Calculated properties

HSE06@PBE run on cassiterite (tin(IV) oxide), +1% uniaxial strain along [100] finished: calculated lowest direct bandgap = 2.705 eV; vs experimental value: unstrained SnO2 (rutile, P42/mnm): band gap 3.7 eV
r²SCAN run on TiNb2TaO8 (Pm) finished: density of states N(E) averaged over approximately EF ± 0.4 eV = 0.483 states/eV per atom
PET-MAD-S 1.6 (machine-learned potential) run on PtPdSi2 (No. 31) finished: volume per atom = 15 Å³ per atom
GGA-PBEsol run on Ga12P6BiSb4As (No. 8), on the lattice of In12P6BiSb4As finished: density of states N(E) averaged over approximately EF ± 0.4 eV = 0.127 states/eV per atom
GGA-PBEsol run on CoCu (No. 194) finished: volume per atom = 11 Å³ per atom
optB88-vdW run on Pt2S2SeTe (Cm) finished: density of states N(E) averaged over approximately EF ± 0.2 eV = 0.201 states/eV per atom
LDA run on MnBr2 (manganese dibromide) (No. 2), on the lattice of CrBr2 finished: net magnetization = 0.0 μB per atom
GW (G0W0@PBEsol) run on InAl2GaO6 (No. 146) finished: calculated Eg = 5.2 eV
GGA-PBE run on Ni3Pt (No. 221), on the lattice of Ni3Fe (remark: doubtful) finished: net magnetization = 0.4 μB per atom; vs experimental value: unstrained Ni3Pt (Cu3Au type, Pm-3m): saturation moment per atom 0.415 μB (0 K, ordered state)
GGA-PBEsol run on Cu2NiSn (No. 59), +3% biaxial strain in the (001) plane finished: length of lattice vector a = 4.401 Å, lattice constant b = 5.389 Å, unit-cell parameter c = 4.591 Å, density = 9.289 g/cm3, mean nearest-neighbour (NN) spacing = 2.600 Å, shortest Ni nearest-neighbour distance = 2.584 Å
GGA-PBEsol run on GaAl2BAs4 (No. 8), +1.6% uniaxial strain along [100] (remark: doubtful: the gap is so narrow that the bands may be inverted) finished: CBM effective mass = 0.18 m_0
GGA-PBEsol run on 4H-zinc(II) sulfide, -0.8% biaxial strain in the (0001) plane finished: calculated lowest direct bandgap = 2.133 eV; vs experimental value: unstrained ZnS (4H, P63mc): band gap 3.85 eV
PET-OMAD-S (machine-learned potential) run on Ge7Sn (Pmn21) finished: volume per atom = 24 Å³ per atom
GGA-PBE run on TiSe2 (titanium(IV) selenide), two-dimensional structure, +2.4% biaxial strain in its plane finished: WF = 5.4 eV
PBE+rVV10L run on Zn2BiBr (No. 160) finished: density of states N(E) averaged over approximately EF ± 0.2 eV = 0.172 states/eV per atom, average Fermi velocity = 4.033 10⁵ m/s
LDA run on Ag2Cu3NiSn2 (R3m) finished: density of states N(E) averaged over approximately EF ± 0.2 eV = 0.351 states/eV per atom
GGA-PBEsol run on WReO6 (Pmma), +3% uniaxial strain along [100], other dimensions held finished: density of states N(E) averaged over approximately EF ± 0.4 eV = 0.141 states/eV per atom, σ_uniaxial (tensile > 0) = 11.85 GPa
SCAN run on HfGe2SiO8 (No. 12) finished: CBM effective mass = 0.36 m_0
GGA-PBE run on T′-phase praseodymium cuprate, at 10 GPa finished: density of states N(E) averaged over approximately EF ± 0.2 eV = 1.625 states/eV per atom, spin polarisation of the electronic states near the Fermi level = 95.53 %, highest spin magnetic moment among all atomic sites = 1.686 μ_B; vs experimental value: Pr2CuO4 (I4/mmm) at ambient pressure: ordered moment 0.4 μB (for Cu, neutron diffraction)
MACE-MPA-0 (machine-learned potential) run on Pb2BiNbO6 (No. 38), -2% biaxial strain in the (010) plane finished: volume per atom = 17 Å³ per atom
GGA-PBE run on Ga4PAsSb2 (No. 1), Cm order with 46% unlike pairs finished: volume per atom = 26 Å³ per atom
PET-MAD-S 1.6 (machine-learned potential) run on BaSrMg4As4 (P-3m1) finished: bulk elastic modulus = 47 GPa
GGA-PBEsol run on Ta3SbO10 (No. 25), +2.4% uniaxial strain along [001] finished: volume per atom = 14 Å³ per atom
GGA-PBE run on ZrTiN2 (P4/mmm), +0.5% uniaxial strain along [001] finished: volume per atom = 11 Å³ per atom
GGA-PBE run on Mg2AsBr (No. 160), at 8 GPa finished: volume per atom = 24 Å³ per atom
HSEsol run on CaV2O6 (calcium metavanadate) (No. 12) finished: calculated Eg = 4.3 eV
LDA run on ScAlN2 (No. 160) finished: density = 3.434 g/cm3, mean nearest-neighbour (NN) spacing = 1.935 Å, length of lattice vector a = 3.225 Å, unit-cell parameter c = 16.09 Å, ⟨dNN⟩ (Sc site, 4-fold coordination) = 2.043 Å
optB86b-vdW run on InGaSe2 (No. 187) finished: ΔEf = -0.5 eV/atom
PW91 run on CoCuAl2 (No. 123) finished: density of states N(E) averaged over approximately EF ± 0.2 eV = 0.376 states/eV per atom, average Fermi velocity = 5.668 10⁵ m/s, spin polarisation of the electronic states near the Fermi level = 1.97 %, highest spin magnetic moment among all atomic sites = 0.503 μ_B
LDA run on IrO2 (P42/mnm) (remark: doubtful: it includes the strain energy of another functional's geometry) finished: ΔEf = -1.2 eV/atom; vs experimental value: formation enthalpy -249.4 kJ/mol (tetragonal, 298 K)
GGA-PBEsol run on Au2CuSn (No. 12), at 0.5 GPa finished: density of states N(E) averaged over approximately EF ± 0.2 eV = 0.263 states/eV per atom, average Fermi velocity = 9.288 10⁵ m/s
HSE06@PBE run on Ge2CO2 (I-4m2) finished: calculated lowest direct bandgap = 2.686 eV